Task: estimate the DFT (PBEsol) result for substitutional W on the Mo site (next to 4 Mo and 12 Ru) in Ti$_{3}$Mo$_{3}$Ru$_{7}$ (space group R3m) (1-in-12 replacement).
Answer: substitution energy E$_{sub}$ 0.1 eV

Q: What does mBEEF give for Cu$_{2}$ZrS$_{3}$ (space group C2/m) (remark: doubtful)?
A: The hole effective mass (harmonic mean over directions) is 1.245 m_e.

Task: estimate the hybrid DFT (HSE06) result for NaYTl$_{2}$Cl$_{6}$ (10$\bar{1}$0) (space group R$\bar{3}$) (film thickness 8.7 Å).
Answer: calculated E$_{g}$^dir 4.852 eV

Q: What does r²SCAN+rVV10 give for neutral interstitial O in Mn$_{3}$WO$_{6}$ (space group R$\bar{3}$) (40-site supercell, all Δμ = 0 relative to the elemental phases) (remark: not the ground state; doubtful: it includes the strain energy of another functional's geometry)?
A: The defect formation energy is -1.1 eV.

Q: What does DFT (r2SCAN) give for a neutral La vacancy in La$_{2}$Ni$_{2}$Sn (space group P4/mbm) (30 atoms per supercell)?
A: The N(E) within ~0.4 eV of E$_{F}$ is 0.690 states/eV per atom.

Q: What does WC give for SnSeTe (010) (space group Pnma) (film thickness 6.0 Å)?
A: The conduction band minimum below the vacuum level is 4.4 eV.

Task: estimate the r²SCAN+rVV10 result for LiSr$_{2}$Fe$_{2}$N$_{3}$ (space group C2/c).
Answer: maximum spin magnetic moment on a single atom 2.664 μB

Q: What does DFT (r2SCAN) give for MgAg$_{3}$In$_{3}$ (space group R$\bar{3}$)?
A: The enthalpy of formation is -0.1 eV/atom.

Q: What does WC give for Mn (space group P6/mmm)?
A: The N(E) within ~0.4 eV of E$_{F}$ is 1.145 states/eV per atom.

Task: estimate the N12 result for substitutional Sc on the Zr site in YZr$_{2}$N$_{3}$ (space group P$\bar{3}$m1) (1-in-8 replacement).
Answer: N(E) within ~0.4 eV of E$_{F}$ 0.263 states/eV per atom

Task: estimate the DFT (LDA) result for Ag$_{9}$Cu (space group P4/m).
Answer: N(E) within ~0.2 eV of E$_{F}$ 0.264 states/eV per atom

Q: What does r²SCAN+rVV10 give for CaRhGa$_{3}$ (100) (space group I4mm) (film thickness 12.6 Å) (remark: doubtful: the cell's symmetry or starting geometry may have kept it from a lower structure)?
A: The γ$_{surf}$ is 1.3 J/m².

Q: What does r²SCAN+D3(BJ) give for substitutional O on the N site (site 3 of 4) in Hf$_{3}$Ti$_{5}$N$_{8}$ (space group R$\bar{3}$m) (doped with 4.17% oxygen)?
A: The N(E) within ~0.4 eV of E$_{F}$ is 0.369 states/eV per atom.

Q: What does MS-PBEl give for ZrNb$_{4}$Mn$_{5}$ (space group P4/mmm) (remark: doubtful: it includes the strain energy of another functional's geometry)?
A: The enthalpy of formation is -0.2 eV/atom.

Q: What does HSE12s give for YZrCo$_{2}$ (110) (space group P4/mmm) (film thickness 6.8 Å) (remark: doubtful: it includes the strain energy of another functional's geometry)?
A: The γ$_{surf}$ is 1.6 J/m².

Q: What does PET-MAD-S 1.6 (machine-learned potential) give for Zr$_{2}$PdH$_{2}$ (space group I4/mmm)?
A: The average volume per atom is 13 Å^3/atom.

Q: What does DFT (PBEsol) give for GeCr$_{2}$VSe$_{6}$ (space group R3)?
A: The enthalpy of formation is -0.4 eV/atom.

Q: What does rVV10 give for Sb substituting for Ge (site 2 of 3) in Ge5Te6 (space group C2/m) (1 in 15)?
A: The N(E) within ~0.4 eV of E$_{F}$ is 0.499 states/eV per atom.

Q: What does LAK give for S1 Sb4 Se1 Te4 (space group Cm, monoclinic) (remark: doubtful: it includes the strain energy of another functional's geometry)?
A: The enthalpy of formation is 0.0 eV/atom.

Task: estimate the DFT (PBEsol) result for Ba$_{4}$PI$_{5}$ (space group C2/m).
Answer: Debye temperature derived from elastic moduli 117.1 K

Q: What does DFT (r2SCAN) give for substitutional Zn on the Ga site (site 4 of 4) in Ga$_{2}$S$_{3}$ (space group Cm) (1-in-12 replacement) (remark: doubtful)?
A: The calculated largest spacing between adjacent energy levels near the Fermi level is 2.211 eV.
Experimentally, undoped Ga2S3 (monoclinic, Cc) has a band gap of 3.05 eV (single crystal, 300 K, thermoreflectance).

Task: estimate the DFT (PBEsol) result for V2Al3 (space group P4132).
Answer: N(E) within ~0.4 eV of E$_{F}$ 0.965 states/eV per atom

Q: What does r²SCAN+D3(BJ) give for a neutral S vacancy (site 3 of 5) in Ti2Pt3S5Se5 (space group P3m1) (45-atom cell, from the pure elements)?
A: The defect formation energy is 2.2 eV.

Task: estimate the TM result for CaPtGe (space group P31m).
Answer: N(E) within ~0.4 eV of E$_{F}$ 0.439 states/eV per atom

Task: estimate the vdW-DF-C09 result for SrLa$_{2}$ (space group P$\bar{3}$m1).
Answer: lowest q = 0 optical phonon frequency ν$_{opt}$ (minus sign if imaginary) 35.84 1/cm

Q: What does DFT (PBEsol) give for Ba$_{2}$ZnAl$_{2}$ (010) (space group Immm) (film thickness 10.3 Å)?
A: The N(E) within ~0.2 eV of E$_{F}$ is 0.995 states/eV per atom.

Task: estimate the AK13 result for Ge substituting for B (site 1 of 4) in InAlB4N6 (space group P3m1) (25% Ge) (remark: doubtful: the moment doesn't fit the electron count, so bands are partly filled on this k-mesh).
Answer: net spin magnetic moment per cell 0.877 μB and maximum spin magnetic moment on a single atom 0.235 μB

Q: What does hybrid DFT (HSE06) give for substitutional Fe on the Hg site in wurtz-stannite Cu$_{2}$HgSiSe$_{4}$ (1-in-4 replacement)?
A: The calculated largest spacing between adjacent energy levels near the Fermi level is 1.243 eV, the calculated energy gap between occupied and unoccupied states is 1.243 eV, the net spin magnetic moment per cell is 4 μB and the maximum spin magnetic moment on a single atom is 3.593 μB.

Task: estimate the DFT (PBEsol) result for CoNi (space group R-3m).
Answer: N(E) within ~0.2 eV of E$_{F}$ 1.123 states/eV per atom, avg. Fermi velocity v$_{F}$ 3.023 10⁵ m/s, degree of spin polarisation around E$_{F}$ -71.43 % and maximum spin magnetic moment on a single atom 1.639 μB
Experimentally, CoNi (Fm-3m) has an ordered moment of 1.8 μB (for Co, neutron diffraction).

Q: What does BEEF-vdW give for FeRh$_{4}$ (001) (space group I4/mmm) (film thickness 9.2 Å) (remark: not the ground state)?
A: The work function Φ is 5.4 eV.

Q: What does HSEsol give for Np$_{2}$Ni$_{2}$In (space group P4/mbm) (remark: not the ground state)?
A: The magnetic moment per atom is 1.6 μ_B/atom.

Task: estimate the DFT (PBEsol) result for substitutional Bi on the As site in YZrAs (space group P4/nmm) (1-in-8 replacement).
Answer: N(E) within ~0.4 eV of E$_{F}$ 0.803 states/eV per atom